DFT results

Q: What does r2SCAN give for NbAgCo4 (space group F-43m) (remark: doubtful)?
A: The net moment is 0.97 μB per atom.

Q: What does r2SCAN give for TaAsO (space group P21/c)?
A: The lowest optical phonon at the zone centre (negative if imaginary) is 43.71 cm⁻¹.

Task: estimate the LDA result for TiPt2SSe5 (space group P3m1) (remark: doubtful: it includes the strain energy of another functional's geometry).
Answer: energy of formation -0.64 eV per atom

Task: estimate the PBEsol result for La2Cu4Zn2GaSn (space group C222).
Answer: volume 18.5 Å³ per atom

Task: estimate the PBEsol result for MgSrNF (space group R3m) (remark: doubtful: two programs disagree under PBEsol).
Answer: volume 17.6 Å³ per atom

Q: What does PBEsol give for RbSi2N2I3 (space group Pmmn) (same cell size and shape as RbC2N2I3)?
A: The calculated band gap is 0.00 eV.

Task: estimate the r2SCAN result for PtNi2Ga3 (space group P4/mmm).
Answer: volume 12.9 Å³ per atom

Q: What does r2SCAN give for Sc2Cu3Zn (space group P-3m1) (same cell size and shape as Sc2Ir3Zn)?
A: The mean distance to the nearest neighbour is 2.661 Å and the mean distance from the Cu site to its 8 nearest neighbours is 2.725 Å.

Q: What does PET-OMat-S (machine-learned potential) give for Al2PAs (space group R-3m) ((0001) biaxial strain, ε = +2.4%)?
A: The energy relative to the unstrained cell is 9.850 meV/atom and the mean in-plane stress, positive in tension is 3.702 GPa.

Task: estimate the r2SCAN result for Mg2Be4SeS5 (space group P1).
Answer: mean electronic relative permittivity 4.653 and long-wavelength refractive index (mean over directions) 2.157

Task: estimate the PBEsol+SOC result for quaternary Heusler MnCoNiSn ((001) biaxial strain, ε = -1%).
Answer: calculated band gap 0.00 eV

Q: What does SOGGA give for W3Te4 (space group P63/m) (uniaxial [1-100] strain of -1.5%)?
A: The density of states within about 0.4 eV of the Fermi level is 0.548 states/eV per atom, the energy relative to the unstrained cell is 1.767 meV/atom and the uniaxial stress, positive in tension is -1.665 GPa.

Task: estimate the HSE06 result for VSiC2 (space group Pmn21) (remark: doubtful: a missing or small moment may come from starting with too little spin, or none).
Answer: density of states within about 0.2 eV of the Fermi level 0.296 states/eV per atom

Task: estimate the r2SCAN result for Cu4ZrS4 (space group I-42m) (+0.8% biaxial strain in the (110) plane).
Answer: static permittivity 9.7

Task: estimate the HSE06 result for HfNbC2 (space group R3m).
Answer: density of states within about 0.2 eV of the Fermi level 0.403 states/eV per atom, mean Fermi velocity 3.928 10⁵ m/s, shear modulus (Hill average) 126.5 GPa, Young's modulus (Hill average) 327.9 GPa, elastic constant C11 494.6 GPa and elastic constant C12 139.2 GPa

Task: estimate the LDA result for PbCr2O6 (space group P-31m).
Answer: density of states within about 0.2 eV of the Fermi level 0.489 states/eV per atom, spin polarisation near the Fermi level 93.10 % and largest spin moment on one atom 0.994 μB

Task: estimate the PBEsol result for NaPbTeF (space group P4/nmm) (at 6 GPa) (remark: without LO-TO splitting).
Answer: top optical phonon 292 cm⁻¹

Task: estimate the PBEsol result for K2AgRhH6 (space group P-3m1).
Answer: mean electron mass 0.63 electron masses

Task: estimate the r2SCAN result for alpha-vanadia ((001) biaxial strain, ε = -0.5%).
Answer: volume 12.8 Å³ per atom
When unstrained V2O5 (Pmmn) is measured, the volume is 12.91 Å³/atom (diffraction).

Q: What does PBEsol give for Hg3TeS2 (space group C2)?
A: The transverse speed of sound in a polycrystal is 1.204 km/s and the elastic Debye temperature is 134.5 K.

Task: estimate the PET-OMat-S (machine-learned potential) result for Sr4N2ClI (space group R-3m).
Answer: volume 25.5 Å³ per atom

Task: estimate the LDA result for In2AlPSb2 (space group I-4m2) (remark: doubtful: the gap is so narrow that the bands may be inverted).
Answer: mean electron mass 0.03 electron masses

Q: What does EAM (force field) give for TiAuAl (space group Immm)?
A: The volume is 18.0 Å³ per atom.

Task: estimate the r2SCAN result for Cd4Hg2STe5 (space group P3m1) ((0001) biaxial strain, ε = -1%).
Answer: volume 33.3 Å³ per atom

Task: estimate the GAM result for Rh3Ir (space group Pm-3m) (uniaxial [001] strain of -3%).
Answer: density of states within about 0.2 eV of the Fermi level 1.457 states/eV per atom, mean Fermi velocity 4.430 10⁵ m/s, energy relative to the unstrained cell 12.86 meV/atom and uniaxial stress, positive in tension -9.050 GPa

Task: estimate the HSEsol result for Al3B2As5 (space group Imm2) (remark: doubtful).
Answer: mean electron mass 0.32 electron masses

Q: What does r2SCAN give for Ba2Sr2Cd4Si3Ge (space group I4mm)?
A: The volume is 27.4 Å³ per atom.

Task: estimate the r²SCAN+rVV10 result for Ca2SnGeCl8 (space group P-1).
Answer: mean electron mass 0.73 electron masses

Q: What does r²SCAN+D3(BJ) give for Au2MgSiO4 (space group C2/m)?
A: The lowest optical phonon at the zone centre (negative if imaginary) is 77.43 cm⁻¹.

Q: What does HSE06 give for Pb2ZrNbO6 (space group R3m)?
A: The energy of formation is -2.21 eV per atom.

Q: What does MS-B86bl give for Si4C3Ge (space group Pmm2) ((001) biaxial strain, ε = +1%) (remark: doubtful)?
A: The energy relative to the unstrained cell is 2.249 meV/atom.

Task: estimate the r2SCAN result for InGa4Sb5 (space group R3m) ((0001) biaxial strain, ε = +1.2%).
Answer: energy relative to the unstrained cell 2.954 meV/atom and mean in-plane stress, positive in tension 1.281 GPa